{"formula": "nickeline (nickel monoarsenide)", "case": "+1.5% biaxial strain in the (0001) plane", "xc": "CHGNet 0.3.0 (machine-learned potential)", "remark": "without LO-TO splitting", "ω_max(Γ) [cm⁻¹]": 201}
{"formula": "tetragonal KRbBrI", "sg": "#123", "case": "-0.8% biaxial strain in the (110) plane", "xc": "GGA-PBEsol", "remark": "without LO-TO splitting", "ω_max(Γ) [cm⁻¹]": 120}
{"formula": "orthorhombic Sn2PdCu4Ag", "sg": "#25", "xc": "PET-OMat-S (machine-learned potential)", "remark": "without LO-TO splitting", "ω_max(Γ) [cm⁻¹]": 199}
{"formula": "Na2CrO4", "sg": "R-3", "case": "+1% biaxial strain in the (0001) plane", "xc": "GGA-PBEsol", "remark": "without LO-TO splitting", "ω_max(Γ) [cm⁻¹]": 956}
{"formula": "orthorhombic AlRuLa3", "sg": "#69", "xc": "PET-OMat-S (machine-learned potential)", "remark": "without LO-TO splitting", "ω_max(Γ) [cm⁻¹]": 333}
{"formula": "rhombohedral Zn3Hg2S2Te3", "sg": "#160", "xc": "Stillinger-Weber (force field)", "remark": "without LO-TO splitting", "ω_max(Γ) [cm⁻¹]": 402}
{"formula": "Y8C2BiP3", "sg": "Amm2", "xc": "GGA-PBEsol", "remark": "without LO-TO splitting", "ω_max(Γ) [cm⁻¹]": 583}
{"formula": "Cs2TiClBr5", "sg": "I4mm", "xc": "GGA-PBEsol", "remark": "without LO-TO splitting", "ω_max(Γ) [cm⁻¹]": 317}
{"formula": "trigonal sulphur (S)", "sg": "#154", "experiment": "S (orthorhombic S8, Fddd): highest zone-centre phonon = 470 cm⁻¹ (powder, Raman)", "xc": "GGA-PBEsol", "remark": "without LO-TO splitting", "ω_max(Γ) [cm⁻¹]": 473}
{"formula": "tetragonal AlGa2As3", "sg": "#119", "xc": "GGA-PBEsol", "remark": "without LO-TO splitting", "ω_max(Γ) [cm⁻¹]": 373}
{"formula": "tetragonal YLaLi2S4", "sg": "#119", "xc": "GGA-PBEsol", "remark": "without LO-TO splitting", "ω_max(Γ) [cm⁻¹]": 297}
{"formula": "monoclinic AsS3F", "sg": "#7", "xc": "PET-MAD-S 1.6+D3(BJ) (machine-learned potential)", "remark": "without LO-TO splitting", "ω_max(Γ) [cm⁻¹]": 634}
{"formula": "monoclinic CrNa3H6", "sg": "#12", "xc": "PET-OMat-S (machine-learned potential)", "remark": "without LO-TO splitting", "ω_max(Γ) [cm⁻¹]": 1636}
{"formula": "cubic SrCsH3", "sg": "#221", "case": "-1% uniaxial strain along [001]", "xc": "PET-OMat-S (machine-learned potential)", "remark": "without LO-TO splitting", "ω_max(Γ) [cm⁻¹]": 1035}
{"formula": "cubic YNaKCsCl6", "sg": "#216", "xc": "PET-OMAD-S (machine-learned potential)", "remark": "without LO-TO splitting", "ω_max(Γ) [cm⁻¹]": 288}
{"formula": "monoclinic Cd2MgCl6", "sg": "#12", "xc": "rVV10", "remark": "without LO-TO splitting", "ω_max(Γ) [cm⁻¹]": 285}